Crystal, Space group, System, observed, Functional, Computed Eg (direct) [eV]
Be3CdZn3S7, R3m, -, -, HISS, 3.458
ordered Mg₀.₅Zn₀.₅S₀.₂₅Se₀.₇₅, P3m1, -, -, hybrid DFT (HSE06), 2.646
orthorhombic tridymite (silica), C222₁, under biaxial strain of +1% in the (100) plane, "unstrained SiO2 (P42/mnm): optical gap = 8.75 eV (single crystal, 290 K, optical absorption threshold)", AM05, 5.789
ordered Mg₀.₂₅Hg₀.₇₅Se₀.₂₅Te₀.₇₅, R3m, in the CdHg₃SeTe₃ lattice, -, DFT (r2SCAN), 0.268
TiSi₂C₃, I-4m2, "ε_[001] = +1.5%, uniaxial", -, r2SCAN0, 2.589
ordered Cd₀.₅Hg₀.₂₅Mg₀.₂₅Te, Pmm2, -, -, evGW0@r2SCAN, 1.626
YSc₃In₂N₆, P3m1, under biaxial strain of +1.5% in the (10-10) plane, -, r2SCAN+D3(BJ)-ATM+SOC, 1.299
Rb3NbSeTe3, R3m, "+2.4% biaxial strain in the (0001) plane, other dimensions held", -, evGW0@r2SCAN, 3.018
PbHg₃ZnS₅, R3m, in the CdHg₃ZnS₅ lattice, -, hybrid DFT (HSE06), 1.148
BaSrCdTeO₆, Cm, -, -, hybrid DFT (HSE06), 3.296
BeZn₃Te₄, I-42m, under biaxial strain of -1% in the (001) plane, -, PBEsol+D3, 1.693
SrCdO₂, P3₁21, -, -, hybrid DFT (HSE06), 2.859